DFT results

Compound	Space group	System	Theory	Result	measured
B2 FeCo	Pm-3m	-	OFR2	total magnetic moment per atom 2.30 Bohr magnetons per atom	saturation moment per atom = 2.5 μB (0 K)
BaAg₃Ga₂	Cmcm	-	r²SCAN	volume per atom 22.3 Å3/atom	-
CsCrO₃Cl	Pnma	-	HSE06	calculated bandgap energy 4.35 eV	-
Ag₂CdSiTe₄	I-42m	-	r2SCAN+rVV10	volume per atom 31.0 Å3/atom	-
InSi₂Bi	I-42d	-	r2SCAN+rVV10	E_form 0.34 eV atom⁻¹	-
monoclinic Ga₂O₃	-	-	r²SCAN	volume per atom 10.5 Å3/atom	volume = 10.44 Å³/atom (273 K, diffraction)
Li₂Sr₂Zn₁₅	R-3m	(0001) slab	r²SCAN	adsorption energy of intact N₂ (r²SCAN) -0.18 eV	-
Ag3TaSe2S2	C2	-	r2SCAN+rVV10	volume per atom 23.5 Å3/atom	-